Computed values

Calculations on NaCl-type sodium bromide (wavelength: 193, thickness: 2000, diameter: 50, bias: 3, gap: HSE06, bands: semilocal, hole mobility: 20) with a photodiode's simulation (drift-diffusion from r²SCAN+rVV10 and HSE06, with an input set by hand) (remark: with an input set by hand) yield a photodiode 3 dB bandwidth of 2.12 GHz, a QE (λ = 193 nm) of 100 %, an efficiency-bandwidth product of 2.12 GHz and a saturation photocurrent density of 97.9 A/cm².

With DFT-LDA, we obtain for monoclinic Mo5Cr11 (Pm, #6) a net spin moment of 0.0 μB per atom.

Calculations on orthorhombic Ca3RhGa3 (Imm2, #44) with r2SCAN meta-GGA yield a net spin moment of 0.0 μB per atom.

With r²SCAN+rVV10, we obtain for hexagonal InGaSe3 (P61, #169) a net spin moment of 0.0 μB per atom.

With r²SCAN+U, we obtain for monoclinic Sr2CuSb2O8 (C2/m, #12) a Λ50 (r2SCAN+U phonon BTE, 300 K) of 44.6 nm and a r2SCAN+U BTE 4ph share of heat-carrying phonon scattering at T = 300 K of 3.0 %.

With HSE06, with r²SCAN's spin-orbit correction, we obtain for BaYCuTe3 (Cmcm) a theoretical photodiode band gap of 1.04 eV.

With r²SCAN+rVV10, from the Fermi surface, we obtain for orthorhombic MgIr2 (Cmcm, #63) a mean plasma frequency of 3.75 eV.

Calculations on pyrite-type CdSe2 (Pa-3) with derived from AMSET without the carriers' screening of phonons (r²SCAN's bands fitted to HSE06's, with spin-orbit coupling), and from the phonons' Boltzmann equation (r²SCAN+rVV10) yield a maximum figure of merit zT under electron doping at 300 K based on the computed lattice thermal conductivity of 0.2029.

Experimentally, CaAl4O7 (C2/c) has a volume of 12.32 Å³/atom (diffraction). With r2SCAN meta-GGA, we obtain for grossite calcium dialuminate a V/N of 12 Å3/atom.

Calculations on ZrSnO4 (P2/c) (temperature: 900, bands: hse06, carriers: electrons, doping: 19) with AMSET without the carriers' screening of phonons (r²SCAN's bands fitted to HSE06's, with spin-orbit coupling) yield an electron mobility at 900 K (AMSET) of 3 cm2/V·s, a second-best-axis μn at 900 K computed with AMSET of 4 cm2/V·s, a fraction of electron scattering due to polar phonons in the pure crystal at 900 K of 96 %, a 1/τ_POP (electrons, pure crystal, 900 K) of 570.7 per ps, an AMSET carrier mobility at an n-type doping level of 10¹⁹ cm⁻³ and T = 900 K of 3 cm2/V·s and an AMSET n-type conductivity at 900 K for n = 10¹⁹ cm⁻³ of 5 S/cm.

With AMSET without the carriers' screening of phonons (r²SCAN's bands fitted to HSE06's, with spin-orbit coupling), we obtain for monoclinic SrZnB2O5 (C2, #5) an electron mobility at 600 K (AMSET) of 7 cm2/V·s, a maximum n-type power factor at 600 K (AMSET) of 1.4 μW/(cm K²), a Seebeck coefficient calculated with AMSET at 600 K and an electron concentration of 10¹⁹ cm⁻³ of -285 μV K⁻¹, a ZT at optimal n-type doping (T = 600 K, assumed κL) of 0.07, a second-best-axis μn at 600 K computed with AMSET of 6 cm2/V·s and a 1/τ_POP (electrons, pure crystal, 600 K) of 477.0 per ps.

Calculations on LuSn2 (Cmcm) with r2SCAN meta-GGA yield a D_calc of 9.13 g/cc, an energy above the convex hull of competing phases of -24 meV per atom, a cohesive energy per atom of 4.12 eV atom⁻¹ and a density of states at the Fermi level of 0.37 per eV per atom.